{"formula": "Cu5Zn3FeS9", "sg": "P31m", "xc": "r2SCAN", "G [GPa]": 25, "modulus of elasticity in tension [GPa]": 69}
{"formula": "Sc₂O₃", "sg": "P-3m1, trigonal", "xc": "r2SCAN", "G [GPa]": 42, "modulus of elasticity in tension [GPa]": 118, "expt.": "Sc2O3 (Ia-3): shear modulus 90.5 GPa (on a polycrystal), Young's modulus 241.24 GPa (ceramic, transparent, low porosity)"}
{"formula": "Co₃Ni₁₂Ga", "sg": "Im-3m, cubic", "xc": "r2SCAN", "G [GPa]": 97, "modulus of elasticity in tension [GPa]": 254}
{"formula": "ordered Sr₁.₅Ca₁.₅Sn₀.₅Ge₀.₅S₄", "sg": "R3m, rhombohedral", "xc": "r2SCAN+rVV10", "G [GPa]": 29, "modulus of elasticity in tension [GPa]": 73}
{"formula": "Hf₂TaN₃", "sg": "P6₃/mmc, hexagonal", "xc": "r2SCAN", "G [GPa]": 178, "modulus of elasticity in tension [GPa]": 448}
{"formula": "VB₄", "sg": "Pnnm, orthorhombic", "xc": "r2SCAN", "G [GPa]": 244, "modulus of elasticity in tension [GPa]": 542}
{"formula": "CaLaNd₂Te₄", "sg": "P4/mmm, tetragonal", "xc": "r2SCAN", "G [GPa]": 28, "modulus of elasticity in tension [GPa]": 71}
{"formula": "perovskite LuCrO₃", "xc": "r2SCAN+U", "G [GPa]": 108, "modulus of elasticity in tension [GPa]": 278}
{"formula": "PbGe₂O₆", "sg": "P-31m, trigonal", "xc": "r2SCAN+rVV10", "G [GPa]": 100, "modulus of elasticity in tension [GPa]": 256}
{"formula": "Li2LuYFe2H12", "sg": "I-42d", "xc": "PBEsol", "G [GPa]": 57, "modulus of elasticity in tension [GPa]": 138}
{"formula": "Ca₂AlGeO₆", "sg": "Fm-3m, cubic", "xc": "r2SCAN+rVV10", "G [GPa]": 116, "modulus of elasticity in tension [GPa]": 291}
{"formula": "(C2H6)(CH4)(HCl)2(PCl2F)", "sg": "P1", "xc": "r2SCAN+rVV10", "G [GPa]": 3, "modulus of elasticity in tension [GPa]": 7}
{"formula": "Sn₃S₄", "sg": "Pm-3m, cubic", "xc": "r2SCAN", "G [GPa]": 26, "modulus of elasticity in tension [GPa]": 69}
{"formula": "ErInO3", "sg": "P63cm", "xc": "r2SCAN", "G [GPa]": 66, "modulus of elasticity in tension [GPa]": 176}
{"formula": "CuVO₂", "sg": "C2/m, monoclinic", "xc": "r2SCAN+U", "G [GPa]": 50.7, "modulus of elasticity in tension [GPa]": 138}
{"formula": "BaAg₉", "sg": "C2/m, monoclinic", "xc": "PBEsol", "G [GPa]": 24, "modulus of elasticity in tension [GPa]": 64}